How well do first-principles methods describe antifluorite Mg2Ge (Fm-3m)?

Band gap: calculated: OFR2 0.30 eV; mTASK, on the r2SCAN structure 0.89 eV; PBE0 1.18 eV; r2SCAN+D3(BJ) 0.42 eV; GW (G0W0@r2SCAN) 0.76 eV; vdW-DF 0.52 eV; GW (G0W0@PBEsol) 0.51 eV; r2SCAN0 1.26 eV; mBJ 0.55 eV; GW (G0W0@PBE) 0.53 eV; optB88-vdW 0.31 eV; r²SCAN 0.43 eV; LDA 0.31 eV; PBEsol 0.08 eV | lab: 0.57 eV (CaF2 type, indirect, optical); 0.54 eV (polycrystal)
Lattice thermal conductivity at 300 K: calculated: Slack's formula on r2SCAN's elastic constants 48.4 W/(m K); Boltzmann equation in r2SCAN+rVV10 10.44 W/(m K); Boltzmann equation in r2SCAN 10.12 W/(m K); Boltzmann equation in the hybrid HSE06, by the Boltzmann equation in HSE06 9.5 W/(m K); Boltzmann equation in the hybrid HSE06 9.49 W/(m K); r²SCAN 10 W/(m K) | lab: 0.0628 W/(cm K), or 6.28 W/(m K) (thermal conductivity); 0.1 W/(cm K), or 10 W/(m K) (thermal conductivity, 298 K, modulated Angström method)
C12: calculated: r2SCAN+D4 22.4 GPa; LDA 25.29 GPa; r2SCAN+D3 23 GPa; PBE 21.16 GPa; AM05 22 GPa; BEEF-vdW 21.3 GPa; revTPSS 23 GPa; WC 23.08 GPa; OFR2 22 GPa; r²SCAN 22.29 GPa; PBEsol 23.24 GPa; HSE06 21.8 GPa; vdW-DF2 17.8 GPa; PBE0 22 GPa | lab: 23 GPa (single crystal, 298 K, adiabatic)
Formation energy: calculated: LAK -0.225 eV/atom; PET-OMat-S (machine-learned potential) -0.27 eV/atom; revPBE+D3 -0.284 eV/atom; RPA@r2SCAN -0.378 eV/atom; PBE -0.272 eV/atom; LDA -0.312 eV/atom; HSE06 -0.322 eV/atom; PBEsol -0.285 eV/atom; optB86b-vdW -0.304 eV/atom; BEEF-vdW -0.244 eV/atom; MS2 -0.267 eV/atom; WC -0.3 eV/atom; HSEsol -0.327 eV/atom; PBE0 -0.33 eV/atom | lab: -115.2 kJ/mol, or -0.398 eV/atom (formation enthalpy, cubic, 298 K); -103 kJ/mol, or -0.355 eV/atom (formation enthalpy, least negative of the published measurements); -120 kJ/mol, or -0.4 eV/atom (formation enthalpy, most negative of the published measurements); -27.53 kcal/mol, or -0.3979 eV/atom (formation enthalpy, 298 K)
Grüneisen parameter at 300 K: calculated: LDA 1.376; PET-OMAD-S (machine-learned potential) 1.674; r²SCAN 1.361; PBEsol 1.373; PBE 1.397 | lab: 1.46 (polycrystal, 295 K, macroscopic value from thermal expansion and calorimetry); 1.38 (high-temperature value, thermal expansion)
Electronic dielectric constant: calculated: HSEsol 13.3; r2SCAN with independent particles and r2SCAN's gap, on the r2SCAN structure 13.4; RPBE 17.1; BLYP 17; r2SCAN, on the r2SCAN+rVV10 structure 12.9; r2SCAN with independent particles and HSE06's gap, on the r2SCAN structure 13.1; HSE06+D3 12.8; HSE06 13.5; r²SCAN 13; r2SCAN shifted to the HSE06 gap 13.1; PBE 16.9; revPBE 17; r2SCAN+D3 12.8; r2SCAN, on the r2SCAN+D4 structure 12.9 | lab: 13.9